Computed values

Q: What does PBE+U give for Mn$_{3}$MoCsO$_{9}$ in P$\bar{6}$c2, hexagonal?
A: The unit-cell edge length a is 7.508 Å and the c is 10.11 Å.

Q: What does DFT-PBE give for ordered W$_{0.5}$Mo$_{0.5}$O$_{2}$ in Cmmm, orthorhombic (P = 8 GPa)?
A: The V/N is 10.9 Å³ per atom.

Q: What does DFT-PBE give for ilmenite-type MgGeO$_{3}$ (ε_[11$\bar{2}$0] = +1.5%, uniaxial) (remark: doubtful)?
A: The hole conductivity effective mass (directional harmonic mean) is 2.043 mₑ.

In the lab, Mg0.2Zn0.8O (alloy, Fm-3m) shows a smallest direct gap of 4.73 eV (film, abstract says band gap).
Q: What does DFT-r2SCAN give for ordered Mg$_{0.2}$Zn$_{0.8}$O in R3m, rhombohedral ((0001) biaxial strain, ε$_{∥}$ = +1%, ε$_{⊥}$ = 0)?
A: The calculated minimum direct band gap is 1.423 eV.

Task: estimate the PBE+D3(BJ) result for MoWS$_{2}$Se$_{2}$ in P$\bar{6}$m2, hexagonal (ε_[1$\bar{1}$00] = +1%, uniaxial).
Answer: V/N 18.7 Å³ per atom

Task: estimate the DFT-PBE result for a sheet of HfWS2Se2.
Answer: near-Fermi-level density of states (DOS, window half-width ≈ 0.2 eV) 0.578 states/eV per atom

Task: estimate the PBE+D3(BJ) result for MgBe$_{3}$O$_{4}$ in I$\bar{4}$2m, tetragonal.
Answer: average electron effective mass 0.47 mₑ

Task: estimate the DFT-PBE result for AlGa$_{2}$N$_{3}$ in R3, rhombohedral (-1.2% equibiaxial strain in (0001)).
Answer: strain energy 4.386 meV per atom and mean in-plane stress (negative in compression) -5.240 GPa

Q: What does DFT-PBE give for Al$_{2}$Cu$_{3}$Pt$_{3}$ in R$\bar{3}$m, rhombohedral?
A: The density is 11.63 g/cc, the mean nearest-neighbor separation is 2.529 Å, the unit-cell edge length a is 4.248 Å, the c is 22.75 Å and the average first-shell bond length around the Pt site is 2.884 Å.

Q: What does PBEsol+D3(BJ) give for zinc-blende BiGa in F$\bar{4}$3m, cubic (+1.6% strain along [001], no Poisson relaxation)?
A: The calculated band-gap energy is 0.00 eV.

Q: What does DFT-r2SCAN give for In2PAs in P-4m2?
A: The V/N is 27.1 Å³ per atom.

Task: estimate the DFT-PBE result for Mn$_{2}$Li$_{3}$Si in Fd$\bar{3}$m, cubic.
Answer: unit-cell edge length a 11.45 Å

Q: What does DFT-PBEsol give for YInGaN3 in C2/m (at 3 GPa)?
A: The unit-cell edge length a is 14.10 Å, the unit-cell parameter b is 3.295 Å, the c is 6.450 Å, the density is 7.213 g/cc, the mean nearest-neighbor separation is 2.176 Å and the d$_{min}$(N–first shell) is 2.130 Å.

In experiments on Fe2CdO4 (Fd-3m), the band gap is 2.3 eV (n-type electrode).
Q: What does DFT-HSE06 give for Fe$_{2}$CdO$_{4}$ in I4$_{1}$/amd, tetragonal?
A: The calculated band-gap energy is 2.93 eV.

Q: What does PW91 give for AlGaCu$_{2}$O$_{4}$ in P$\bar{3}$m1, trigonal (remark: doubtful)?
A: The hole conductivity effective mass (directional harmonic mean) is 4.008 mₑ.

Task: estimate the r2SCAN+D3(BJ) result for SnAuAg$_{2}$ in P3m1, trigonal ((0001) biaxial strain, ε$_{∥}$ = +1.5%, ε$_{⊥}$ = 0) (remark: doubtful).
Answer: near-Fermi-level density of states (DOS, window half-width ≈ 0.2 eV) 0.303 states/eV per atom

Task: estimate the DFT-PBE result for Nb$_{2}$CN in P4/mmm, tetragonal.
Answer: near-Fermi-level density of states (DOS, window half-width ≈ 0.4 eV) 0.413 states/eV per atom

Task: estimate the DFT-PBEsol result for HfVCSi in R3m (at 10 GPa).
Answer: magnetic moment 0.08 μ_B/atom

Task: estimate the MACE-MPA-0 (machine-learned potential) result for CuPt-ordered Ga$_{0.5}$Al$_{0.5}$As (-4.5% strain along [0001], no Poisson relaxation) (remark: without LO-TO splitting).
Answer: maximum zone-center phonon frequency (no LO-TO splitting) 353 cm-1

Q: What does DFT (LDA) give for NiCo$_{2}$Fe in P4/mmm, tetragonal (+3.6% equibiaxial strain in (001))?
A: The magnetic moment is 1.48 μ_B/atom.

Task: estimate the MACE-MPA-0 (machine-learned potential) result for NiPb3P4 in I-42m (-2% biaxial strain in the (100) plane).
Answer: strain energy 1.514 meV per atom and mean in-plane stress (negative in compression) -0.504 GPa

Q: What does CHGNet 0.3.0 (machine-learned potential) give for TaMn2 in P63/mmc (-1.6% biaxial strain in the (0001) plane) (remark: without LO-TO splitting)?
A: The maximum zone-center phonon frequency (no LO-TO splitting) is 250 cm-1.

Task: estimate the DFT-PBE result for IrRhAl2 in P4/mmm.
Answer: formation energy per atom -1.01 eV/atom

Q: What does DFT-PBEsol give for TaPb$_{2}$ScO$_{6}$ in P4/mmm, tetragonal (P4/mmm symmetry prior to optimization) (remark: doubtful)?
A: The average electron effective mass is 0.44 mₑ.